DFT results

Crystal	Space group	Case	Theory	Remark	Result	expt.
hexagonal LaGeAl	P6₃/mmc	-	PBEsol	doubtful	N(E) within ~0.2 eV of EF 0.263 states/eV per atom; Drude plasma energy ħω_p along the c axis 1.863 eV	-
D019 MoIr₃	-	(112̄0) plane strained biaxially by -1.2%	MS2	-	N(E) within ~0.2 eV of EF 0.570 states/eV per atom	-
monoclinic SnGe₂Se₆	C2/m	at the lattice parameters of SnPt₂Se₆	r2SCAN+rVV10	-	N(E) within ~0.2 eV of EF 0.239 states/eV per atom	-
GaAl3AsBi3	P3m1	-	HSE06	-	N(E) within ~0.2 eV of EF 0.037 states/eV per atom; arithmetic mean of the Voigt and Reuss shear moduli 27.50 GPa; Hill-averaged Young's modulus 69.47 GPa; second-order elastic constant C11 86.80 GPa; second-order elastic constant C12 33.13 GPa; second-order elastic constant C13 23.04 GPa	-
orthorhombic La₃As₂S	Immm	-	LAK	-	N(E) within ~0.2 eV of EF 0.289 states/eV per atom	-
tetragonal CuBiOTe	P4/nmm	-0.75% uniaxial deformation along [100]	PBEsol	-	N(E) within ~0.2 eV of EF 0.101 states/eV per atom; energy difference ΔE with respect to the unstrained lattice 0.323 meV per atom; uniaxial stress (tension positive) -0.722 GPa	-
LuAg2In	Fm-3m	on the lattice of ScAg2In	r2SCAN	-	N(E) within ~0.2 eV of EF 0.305 states/eV per atom; Fermi-surface average of vF 8.034 10⁵ m/s; orientationally averaged unscreened plasma frequency 5.226 eV; product of resistivity and electron mean free path, averaged over directions 15.07 10⁻¹⁶ Ω m²	-
tetragonal Ru₂GaP	P4/mmm	at the lattice parameters of Ru₂AlP	HISS	-	N(E) within ~0.2 eV of EF 0.140 states/eV per atom	-
HfTiCu4In2	P4/mmm	-	r2SCAN	-	N(E) within ~0.2 eV of EF 0.386 states/eV per atom	-
BaLa3Pd	Pm-3m	-	AM05	-	N(E) within ~0.2 eV of EF 2.268 states/eV per atom	-
cubic Co₂FeSi	Fm3̄m	(001) plane strained biaxially by +1.5%	rSCAN	-	N(E) within ~0.2 eV of EF 0.196 states/eV per atom; Fermi-surface average of vF 8.212 10⁵ m/s; spin polarization near EF 47.77 %; maximum spin magnetic moment on a single atom 3.104 μB	unstrained Co2FeSi (L2_1 full Heusler, Fm-3m): ordered moment 2.6 μB (for Fe, 300 K, XMCD at L2)
YScAu2Ga2	P-3m1	on the lattice of YScCu2Ga2	MGGAC	-	N(E) within ~0.2 eV of EF 0.333 states/eV per atom	-
tetragonal Sc₃MgIn₂	P4/mmm	-	PBEsol+SOC	-	N(E) within ~0.2 eV of EF 0.758 states/eV per atom	-
hexagonal Sc₂MoB₆	P6/mmm	-	AM05	-	N(E) within ~0.2 eV of EF 0.159 states/eV per atom	-
tetragonal NbPt₂Ni	I4̄m2	-	r2SCAN	-	N(E) within ~0.2 eV of EF 0.487 states/eV per atom; Fermi-surface average of vF 4.346 10⁵ m/s; orientationally averaged unscreened plasma frequency 4.426 eV; free-carrier plasma energy in the ab plane 4.508 eV; Drude plasma energy ħω_p along the c axis 4.258 eV; product of resistivity and electron mean free path, averaged over directions 13.04 10⁻¹⁶ Ω m²	-
Ge4SiC3	P3m1	-	HISS+SOC	-	N(E) within ~0.2 eV of EF 0.138 states/eV per atom	-
tetragonal Ti₂Ag₂NiCuZn₂	P4̄m2	-	HSEsol+SOC	-	N(E) within ~0.2 eV of EF 0.492 states/eV per atom	-
SrAg2Zn2	I4/mmm	-	LDA (VWN)	-	N(E) within ~0.2 eV of EF 0.461 states/eV per atom	-
rhombohedral BaPdZn₂	R3̄m	-	r2SCAN+SOC	-	N(E) within ~0.2 eV of EF 0.573 states/eV per atom; Fermi-surface average of vF 5.084 10⁵ m/s	-
tetragonal WRuNi₂	I4̄m2	-	PBEsol+SOC	-	N(E) within ~0.2 eV of EF 0.890 states/eV per atom	-
tetragonal Ba₂Ta₂Se₂OF₂	I4/mmm	-	HSE06	-	N(E) within ~0.2 eV of EF 0.249 states/eV per atom	-
monoclinic Sn₇Ge	Cm	-	r2SCAN	-	N(E) within ~0.2 eV of EF 0.049 states/eV per atom	-
cubic zirconium monotelluride	Fm3̄m	-	PBEsol	-	N(E) within ~0.2 eV of EF 1.012 states/eV per atom; Fermi-surface average of vF 5.812 10⁵ m/s; arithmetic mean of the Voigt and Reuss shear moduli 24.17 GPa; Hill-averaged Young's modulus 66.90 GPa; energy relative to the P6̄m2 phase 432.3 meV per atom; Poisson's ratio (Voigt–Reuss–Hill average) 0.384	-
orthorhombic Cu₂Ag	Cmcm	-	PBEsol	-	N(E) within ~0.2 eV of EF 0.322 states/eV per atom; orientationally averaged unscreened plasma frequency 8.355 eV; product of resistivity and electron mean free path, averaged over directions 7.611 10⁻¹⁶ Ω m²	-
orthorhombic SrZnInGe₂	Imm2	-	HISS	-	N(E) within ~0.2 eV of EF 0.224 states/eV per atom	-
SrRhGe3	I4mm	-	vdW-DF2	-	N(E) within ~0.2 eV of EF 0.422 states/eV per atom	-
cubic V₃Ru	Fm3̄m	-	r2SCAN	-	N(E) within ~0.2 eV of EF 0.553 states/eV per atom; Fermi-surface average of vF 4.916 10⁵ m/s; orientationally averaged unscreened plasma frequency 5.871 eV; product of resistivity and electron mean free path, averaged over directions 8.813 10⁻¹⁶ Ω m²	-
monoclinic Ga₃AlN₂Sb₂	Cm	-	PBEsol	doubtful	N(E) within ~0.2 eV of EF 0.150 states/eV per atom	-
orthorhombic AgNi₅	Pmmm	at the lattice parameters of AgCu₅	HSE06	-	N(E) within ~0.2 eV of EF 0.293 states/eV per atom; spin polarization near EF -23.44 %; maximum spin magnetic moment on a single atom 0.974 μB	-
trigonal In₂GaAs₂Sb	P3m1	-1.6% uniaxial deformation along [0001]	LDA	-	N(E) within ~0.2 eV of EF 0.065 states/eV per atom	-
Mg2TiRh4In	P4/mmm	-	PBEsol	doubtful: the average over energy may be far from the value at the Fermi level itself, and can even change the other way	N(E) within ~0.2 eV of EF 0.235 states/eV per atom	-
tetragonal TiTaWAg	P4mm	at the lattice parameters of TiTaWRu	r2SCAN	-	N(E) within ~0.2 eV of EF 0.915 states/eV per atom; Fermi-surface average of vF 3.550 10⁵ m/s; orientationally averaged unscreened plasma frequency 4.988 eV; free-carrier plasma energy in the ab plane 4.756 eV; Drude plasma energy ħω_p along the c axis 5.423 eV; product of resistivity and electron mean free path, averaged over directions 8.316 10⁻¹⁶ Ω m²	-